| crystal | space group | system | method | remark | result | measured |
|---|---|---|---|---|---|---|
| TiAs2O7 (titanium pyroarsenate) | C2/c | (011) surface | r²SCAN | - | γ_surf 0.88 J m-2 | - |
| Bi7Ru16VO48 | P-31m | - | r²SCAN | - | density 7.30 g cm⁻³; ΔE vs. competing phases 69 meV per atom; cohesive energy 4.78 eV atom⁻¹; DOS at the Fermi level 0.22 per eV per atom | - |
| K2Ge2Si2O7 | P-3m1 | - | HSE | - | computed bandgap 4.50 eV | - |
| In4As3P | Pmm2 | - | r²SCAN+rVV10 | - | minimum anti-site pair energy 2.90 eV | - |
| ScTi7Nb8C16 | P-1 | - | r²SCAN | - | formation energy -0.83 eV atom⁻¹ | - |
| K4MgCl6 | R-3c | - | HSE | - | computed bandgap 6.49 eV | - |
| AuTi7(CO3)16 | P-1 | - | r²SCAN | - | atomic volume 11.4 A^3/atom | - |
| Rb3SrNb4(PO4)8 | C2/m | - | HSE | - | formation energy -2.56 eV atom⁻¹ | - |
| Ba7Sr8VO16 | R-3m | - | r²SCAN0 | the magnetic order is undecided | magnetization M 0.00 μB/atom | - |
| NbBr2 | C2/m | - | r²SCAN+rVV10 | - | density 4.76 g cm⁻³; ΔE vs. competing phases 46 meV per atom; cohesive energy 4.23 eV atom⁻¹ | - |
| CaRhAu | Imma | - | r²SCAN | - | density 9.81 g cm⁻³; ΔE vs. competing phases 21 meV per atom; cohesive energy 4.23 eV atom⁻¹; DOS at the Fermi level 0.69 per eV per atom | - |
| Sr2ThO4 | Pbam | - | r²SCAN | - | particle elongation (Gibbs–Wulff construction) 1; flatness of the equilibrium crystal habit 1.04; fraction of the Wulff shape covered by the predominant {hkl} family 33 %; weighted surface energy γ̄ (Wulff shape) 0.95 J m-2; energy of formation for a particle 5 nanometres in size -3.340 eV atom⁻¹; Wadell sphericity of the Wulff polyhedron 0.93 | - |
| CdSiN2 | Pmc21 | - | HSE | - | computed bandgap 2.48 eV | - |
| CdCr2SeS3 | Imm2 | - | r²SCAN+rVV10 | - | density 4.66 g cm⁻³; ΔE vs. competing phases 7 meV per atom; cohesive energy 3.93 eV atom⁻¹ | - |
| Zn4TeS3 | P-43m | - | r²SCAN | - | computed minimum direct energy gap 1.71 eV | - |
| Zr4CoBi2 | I4/mcm | - | r²SCAN | - | minimum anti-site pair energy 2.20 eV | - |
| Sc5SiS4 | I4/m | - | GGA-PBEsol | - | B0 102 GPa | - |
| GaAs3O6 | Cmc21 | - | r²SCAN+U | - | formation energy -1.36 eV atom⁻¹ | - |
| (0001)-oriented IrSi64 surface | R-3m | - | r²SCAN | - | γ_surf 1.55 J m-2 | - |
| (100)-oriented α-cadmium diphosphide surface | - | - | r²SCAN+rVV10 | - | χ (semilocal DFT) 3.24 eV; depth of the valence band maximum below the vacuum level in semilocal DFT 4.83 eV | - |
| orthorhombic tin tungstate | - | start: r²SCAN | GW (G₀W₀@r²SCAN) | - | computed bandgap 2.94 eV | band gap 1.7 eV (α (orthorhombic), indirect, approximate) |
| K2Ge2O5 (potassium digermanate) | C2/c | - | HSE | - | atomic volume 17.2 A^3/atom | - |
| BaMg(CO3)2 (barium magnesium carbonate) | R-3c | - | an estimate of Ce³⁺'s light (r²SCAN+U ΔSCF and a learned potential's force constants) | - | predicted Stokes shift ΔS of the Ce³⁺ activator 0.30 eV; estimated spectral width of each of the two luminescence bands of trivalent cerium at 300 K 214 meV | - |
| BaAg2GeTe4 | I222 | - | HSE | - | magnetization M 0.00 μB/atom | - |